Ga7Te10 in R32
functional: PBE
a-axis lattice constant: 14.73 angstrom
lattice constant c: 18.18 angstrom
mass density: 5.142 g/cm3
average nearest-neighbor distance: 2.636 angstrom
experimental value: a = 14.323, c = 17.855 Å (diffraction)

cubic indium phosphide in F-43m, -1.5% equibiaxial strain in (001)
functional: PBE+D3(BJ)
remark: without LO-TO splitting
ω_max(Γ): 305 cm⁻¹
experimental value: unstrained InP (zinc blende (B3), F-43m): highest zone-centre phonon 306.9 cm⁻¹ (confocal micro-Raman)

molybdenum disulfide, 2D form
functional: HSE06
computed electronic band gap: 2.3 eV

sodium tellurite in Pma2
functional: PBEsol
electron effective mass m*: 0.97 m_e

ordered SrZr0.25Ti0.75O3 in Pmmm
functional: PBEsol
a-axis lattice constant: 3.976 angstrom
b: 5.585 angstrom
lattice constant c: 11.18 angstrom
mass density: 5.201 g/cm3
average nearest-neighbor distance: 2.103 angstrom
shortest Ti–neighbor distance in the first coordination shell: 1.924 angstrom

GeSn3S5Se3 in Pm
functional: PBE+D3(BJ)
directional harmonic mean hole mass ⟨1/m_h*⟩⁻¹: 0.639 m_e

Li2NbOsS6 in R-3, at 2 GPa
functional: PBEsol
a-axis lattice constant: 6.044 angstrom
lattice constant c: 15.75 angstrom
mass density: 4.893 g/cm3
average nearest-neighbor distance: 2.348 angstrom
shortest Nb–neighbor distance in the first coordination shell: 2.409 angstrom
distance from niobium to the furthest atom in its first coordination sphere: 2.409 angstrom

LuYSc2O6 in Imm2
functional: MACE-MPA-0 (machine-learned potential)
remark: without LO-TO splitting
ω_max(Γ): 661 cm⁻¹

NdPdBi in F-43m
functional: SevenNet-l3i5 (machine-learned potential)
remark: not the ground state
E_form: -0.9 eV atom⁻¹

ScSbSe2Te, 2D form, under an in-plane biaxial strain of +0.5%
functional: HSEsol
remark: doubtful
ionization energy: 6.5 eV

CuAu-ordered Ga2SbAs in P-4m2
functional: HSE06
computed electronic band gap: 0.4 eV
experimental value: GaAs0.5Sb0.5 (alloy, F-43m): band gap 0.81 eV

antimony telluride in R-3m
functional: HSE06
remark: doubtful: the step to a band edge, which was taken from another method's bands, may not hold here
computed electronic band gap: 0.0 eV
experimental value: band gap 0.26 eV (rhombohedral tetradymite-type, 4.2 K, tunnelling spectroscopy)

alpha-cristobalite germanium dioxide
functional: PBE
cell volume per atom: 16 Å³ per atom
experimental value: GeO2 (P42/mnm): volume 9.26 Å³/atom (diffraction)

Ta4FeTe4Se4 in F-43m
functional: LDA
remark: not the ground state
maximum local spin moment: 3.255 μ_B

Mg2ZrSnO6 in P4/mmm
functional: SevenNet-l3i5 (machine-learned potential)
compression modulus: 159 GPa

germanium selenide, 2D form, under an in-plane biaxial strain of -1.5%
functional: PBE
EA: 3.7 eV

Pb2NbSnO6 in P4/mmm
functional: PBEsol
E_form: -1.8 eV atom⁻¹

BaPbHf2O6 in P4/mmm
functional: PBEsol
cell volume per atom: 14 Å³ per atom

bcc lanthanum, at 2 GPa
functional: SCAN
cell volume per atom: 36 Å³ per atom
experimental value: La (Fm-3m) at ambient pressure: volume 37.03 Å³/atom (diffraction)

Nb3Mn8Al in P3m1, -3% biaxial (0001) strain at constant perpendicular cell length
functional: PBE
computed electronic band gap: 0.0 eV

sylvite (potassium chloride)
functional: PBE
E_form: -2.0 eV atom⁻¹
experimental value: formation enthalpy -104.4 kcal/mol (NaCl type, 298 K)

NbSn2S6 in P-3m1, at 3 GPa
functional: r2SCAN+rVV10
computed electronic band gap: 0.0 eV

ordered GaTe0.25Se0.25S0.5 in P3m1
functional: PBE+D3(BJ)
electron effective mass m*: 0.13 m_e

cadmium sulfide in P3m1
functional: PBE
remark: without LO-TO splitting
ω_max(Γ): 281 cm⁻¹
experimental value: CdS (F-43m): highest zone-centre phonon 246 cm⁻¹ (film, 4.1 nm, 100 K, in situ resonant Raman)